{"formula": "RuTiK₂O₆", "sg": "Fm3̄m, No. 225", "xc": "BLYP", "volume [Å³/atom]": 12.4}
{"formula": "CuRh", "sg": "R3̄m, No. 166", "xc": "PBEsol", "resistivity from phonons at 300 K (in the basal plane) [μΩ cm]": 9.130, "resistivity from phonons at 300 K (along c) [μΩ cm]": 9.390, "electron-phonon coupling constant λ": 0.334, "electrons' mean free path at 300 K [nm]": 6.050}
{"formula": "Sc2SbAsO6", "sg": "R3m", "case": "+0.8% biaxial strain in the (10-10) plane", "xc": "PBEsol", "volume [Å³/atom]": 14.6}
{"formula": "Cd₂Pb₂SSe₃", "sg": "R3m, No. 160", "xc": "SevenNet-l3i5 (machine-learned potential)", "volume [Å³/atom]": 26.0}
{"formula": "Pb₂Si₃", "sg": "C2/m, No. 12", "case": "constrained to the Sn₂Si₃ lattice", "xc": "PBEsol", "density of states within about 0.2 eV of the Fermi level [states/eV per atom]": 0.111}
{"formula": "Ga₅InNPAs₄", "sg": "Pmm2, No. 25", "xc": "r2SCAN", "remark": "doubtful: the gap is so narrow that the bands may be inverted", "mean electron effective mass [m_e]": 0.04}
{"formula": "Pd₃InCdSi", "sg": "R3m, No. 160", "xc": "HSE03", "theoretical band gap [eV]": 0.00}
{"formula": "AlInTi₂C", "sg": "P4/mmm, No. 123", "xc": "r2SCAN", "volume [Å³/atom]": 14.8}
{"formula": "InGaAlP3", "sg": "P3m1", "case": "+1% biaxial strain in the (0001) plane", "xc": "GFN1-xTB (tight binding)", "volume [Å³/atom]": 23.5}
{"formula": "ZnSr₂PAs", "sg": "P2₁/m, No. 11", "xc": "PBEsol", "elastic Debye temperature [K]": 226.4}
{"formula": "hafnium mononitride (HfN)", "sg": "P6₃/mmc, No. 194", "measured": "HfN (Fm-3m): volume 11.53 Å³/atom (diffraction)", "xc": "r2SCAN", "remark": "doubtful: two programs disagree under PBEsol", "volume [Å³/atom]": 11.5}
{"formula": "hexagonal dilithium peroxide", "sg": "P6₃/mmc, No. 194", "case": "ε_biax = -0.8% in the (0001) plane", "xc": "r2SCAN", "lattice thermal conductivity across the c axis at 300 K [W/(m K)]": 9.245}
{"formula": "AgPd₃Zr₂", "sg": "P4mm, No. 99", "xc": "SevenNet-0 (machine-learned potential)", "volume [Å³/atom]": 18.0}
{"formula": "In3AlP3Sb", "sg": "Cm", "xc": "HLE16", "hole mass (harmonic mean over directions) [m_e]": 0.198}
{"formula": "CsRbTeF4Br2", "sg": "I-4m2", "xc": "r2SCAN", "volume [Å³/atom]": 29.7}
{"formula": "Pt₈CuCo", "sg": "Cmmm, No. 65", "xc": "r²SCAN+rVV10", "density of states within about 0.2 eV of the Fermi level [states/eV per atom]": 1.168, "spin polarisation near the Fermi level [%]": -17.29, "largest spin moment on one atom [μB]": 2.275}
{"formula": "Heusler HfPd2Sn", "sg": "Fm-3m", "xc": "PBEsol", "formation energy [eV/atom]": -0.74}
{"formula": "CuCo₂VTa₂", "sg": "C2/m, No. 12", "xc": "HSE06", "formation energy [eV/atom]": 0.15}
{"formula": "Zn₄CuAg", "sg": "P4/mmm, No. 123", "xc": "PBEsol", "volume [Å³/atom]": 16.3}
{"formula": "V₂B₃", "sg": "Cmcm, No. 63", "case": "ε_biax = +2% in the (001) plane", "xc": "MACE-MPA-0 (machine-learned potential)", "remark": "without LO-TO splitting", "highest zone-center phonon frequency [cm-1]": 909}
{"formula": "PbAlCa₆O₂", "sg": "Fm3̄m, No. 225", "xc": "r2SCAN", "density of states within about 0.4 eV of the Fermi level [states/eV per atom]": 0.488, "highest zone-centre vibration of the computed cell [cm⁻¹]": 336.7, "energy of mixing from Ca3AlO and Ca3PbO in the Pm-3m structure [meV/atom]": 13.07}
{"formula": "CuIr₂Ba", "sg": "R3m, No. 160", "case": "-3.6% (0001) biaxial strain, out-of-plane dimension fixed", "xc": "PBEsol", "remark": "without LO-TO splitting", "highest zone-center phonon frequency [cm-1]": 245}
{"formula": "HgK₂SiS₃Se", "sg": "Cm, No. 8", "xc": "HSE06", "formation energy [eV/atom]": -0.88}
{"formula": "Fe2SiGe", "sg": "P4/mmm", "xc": "LDA", "remark": "without LO-TO splitting", "highest zone-center phonon frequency [cm-1]": 354}